Calculated properties

Formula & Symmetry & Case & lab value & Functional & Result \\
\hline
BaPt2Sb2 & C2/m & - & a = 6.702, b = 6.752, c = 10.474 Å (polycrystal, 295 K, powder X-ray diffraction, on the paper's own axes) & r2SCAN meta-GGA & cell length a 6.797 angstrom; b 6.841 angstrom; lattice parameter c 10.48 angstrom \\
In5GaP5Sb & Pmm2 & Si substituting for P (site 3 of 5), 1 in 20 & - & r2SCAN meta-GGA & cell length a 4.207 angstrom; b 4.149 angstrom; lattice parameter c 18.05 angstrom; mean dopant–neighbour distance over the 4 closest atoms 2.543 angstrom; ΔV_atom/V_atom 0.262 % \\
Nb5Si3 & P6_3/mcm, No. 193 & point defect Mn(Nb) (8-fold site), sublattice concentration 1/20 & - & r2SCAN meta-GGA & cell length a 7.534 angstrom; lattice parameter c 5.222 angstrom; mean dopant–neighbour distance over the 8 closest atoms 2.602 angstrom; ΔV_atom/V_atom -1.163 % \\
SbTeI & C2/m, No. 12 & point defect Br(Te), sublattice concentration 1/12 & - & r2SCAN+D3(BJ) & cell length a 13.74 angstrom; b 4.322 angstrom; lattice parameter c 9.347 angstrom; mean dopant–neighbour distance over the 3 closest atoms 3.022 angstrom; ΔV_atom/V_atom 0.012 % \\
CsCl-type ScCo & - & point defect Hf(Sc), sublattice concentration 1/16 & - & r2SCAN meta-GGA & cell length a 3.134 angstrom; mean dopant–neighbour distance over the 8 closest atoms 2.685 angstrom; ΔV_atom/V_atom 0.222 % \\
Fr2PoCl4Br2 & I4/mmm, No. 139 & - & - & HSE06 hybrid DFT & cell length a 7.909 angstrom; lattice parameter c 10.95 angstrom; D_calc 4.641 g/cc; average nearest-neighbor distance ⟨dNN⟩ 2.929 angstrom; min. internuclear distance 2.602 angstrom \\
InGa5As3Sb3 & Pm, No. 6 & point defect Cd(Ga) (site 5 of 5), sublattice concentration 1/10 & - & r2SCAN meta-GGA & cell length a 7.325 angstrom; b 4.236 angstrom; lattice parameter c 10.48 angstrom; mean dopant–neighbour distance over the 4 closest atoms 2.673 angstrom; ΔV_atom/V_atom 1.126 % \\
CdGeO3 & C2/c, No. 15 & - & density 5.7 g/cm³ (diopside type, direct density measurement) & r2SCAN meta-GGA & cell length a 10.21 angstrom; b 9.681 angstrom; lattice parameter c 5.389 angstrom; D_calc 5.943 g/cc; average nearest-neighbor distance ⟨dNN⟩ 1.839 angstrom; conventional unit cell angle β 102.2 degrees \\
Ba2HfTe4 & P21/m & V substituting for Hf, 1 in 4 & - & r2SCAN meta-GGA & cell length a 7.840 angstrom; mean dopant–neighbour distance over the 4 closest atoms 2.558 angstrom \\
SrCa2Cu2 & P4/mbm, No. 127 & point defect La(Sr), sublattice concentration 1/6 & - & r2SCAN meta-GGA & cell length a 7.841 angstrom; lattice parameter c 4.498 angstrom; mean dopant–neighbour distance over the 4 closest atoms 3.095 angstrom; ΔV_atom/V_atom -1.114 % \\
ordered Sc0.5Al0.5N & P2/m, No. 10 & - & - & r2SCAN meta-GGA & cell length a 5.262 angstrom; b 3.034 angstrom; lattice parameter c 7.436 angstrom \\
ordered Ta0.5Nb0.5Ru3 & I4/mmm, No. 139 & point defect Pb(Ta), sublattice concentration 1/4 & - & r2SCAN meta-GGA & cell length a 5.497 angstrom; lattice parameter c 15.53 angstrom; mean dopant–neighbour distance over the 12 closest atoms 2.799 angstrom; ΔV_atom/V_atom 1.031 % \\
SrTa2O6 & P4/mmm, No. 123 & - & - & r2SCAN meta-GGA & cell length a 3.933 angstrom; lattice parameter c 7.970 angstrom \\
BeHg4Te5 & Cm, No. 8 & - & - & HSE06 hybrid DFT & cell length a 14.88 angstrom; b 4.489 angstrom; lattice parameter c 11.04 angstrom; D_calc 7.453 g/cc; average nearest-neighbor distance ⟨dNN⟩ 2.681 angstrom; conventional unit cell angle β 118.9 degrees \\
RbSb2Se4 & P-1, No. 2 & - & - & r2SCAN meta-GGA & cell length a 6.779 angstrom; b 7.016 angstrom; lattice parameter c 9.730 angstrom \\
SrH2O2 & Pnma & - & - & HSE06 hybrid DFT & cell length a 9.971 angstrom; b 3.932 angstrom; lattice parameter c 6.051 angstrom \\